| Compound | Symmetry | Theory | Result | experiment |
|---|---|---|---|---|
| monoclinic CsAs4O6F | C2/m, no. 12 | HSE06+D3 | atomic volume 17.3 Å³/atom | - |
| orthorhombic nickel germanide | Pnma, no. 62 | r²SCAN | atomic volume 13.3 Å³/atom | volume = 13.40 Å³/atom (diffraction) |
| (111) monoclinic BaSeS surface | Cc, no. 9 | r2SCAN+rVV10 | surface energy 0.43 J/m^2 | - |
| Rb2ZrO3 | P63/mcm | r²SCAN | ρ_calc 5.09 g/cc; energy relative to competing phases 82 meV atom⁻¹; cohesive energy (E_coh) 5.20 eV atom⁻¹ | - |